Q: What does DFT-PBEsol give for In₆P₄AsSb (P3m1, trigonal)?
A: The mean atomic volume is 27 Å^3/atom.

Task: estimate the HSE06+D3(BJ) result for Nb₂S₃O (Pm, monoclinic).
Answer: mean atomic volume 17 Å^3/atom

Q: What does PET-OMat-S (machine-learned potential) give for CaAsPN₄ (Cc, monoclinic)?
A: The K0 is 72 GPa.

Q: What does vdW-DF-cx give for anatase (titanium dioxide)?
A: The mean atomic volume is 11 Å^3/atom.
As measured, it has a volume of 11.37 Å³/atom (298 K, diffraction).

Task: estimate the HISS result for ZrMgSi (P6̄m2, hexagonal).
Answer: K0 104 GPa

Task: estimate the DFT (r2SCAN) result for YAl₃Si₂O₁₀ (Pnn2, orthorhombic).
Answer: mean atomic volume 12 Å^3/atom

Task: estimate the SG4 result for CaMgAgAu (Cm).
Answer: mean atomic volume 22 Å^3/atom

Q: What does PET-OMat-S+D3(BJ) (machine-learned potential) give for BaTiNb2O8 (P-3m1) (+1.5% uniaxial strain along [11-20])?
A: The mean atomic volume is 17 Å^3/atom.

Task: estimate the DFT (r2SCAN) result for Cu₂GeSTe₂ (Imm2, orthorhombic).
Answer: maximum first-shell Cu–neighbour separation r_max 2.263 Å

Q: What does DFT (LDA) give for LaHfCu₂ (P4/mmm, tetragonal) (at the lattice parameters of LaHfRh₂)?
A: The density of states within about 0.2 eV of the Fermi energy is 1.071 states/eV per atom and the avg. Fermi velocity vF is 3.598 10⁵ m/s.

Task: estimate the r²SCAN+D3(BJ) result for HfSn2S5Se (P3m1) (on the lattice of HfTi2S5Se).
Answer: average nearest-neighbor distance 2.528 Å and mean Sn-site bond distance (CN = 6) 2.546 Å

Q: What does DFT-PBEsol give for Sr3CoO6 (C2/m) (on the lattice of Ba3CoO6)?
A: The softest optical mode frequency at q = 0 (negative if unstable) is 65.11 cm⁻¹.